compound, space group, functional, volume [Å³/atom], experimental value
HfZr3O8, P-1, DFT (r2SCAN), 12, -
Au2GeSe2S, Cmc2_1, r²SCAN+rVV10, 24, -
In6MoO12, R-3, DFT (r2SCAN), 12, -
SrCr10O15, Cmce, r²SCAN+U, 10, volume 10.18 Å³/atom (diffraction)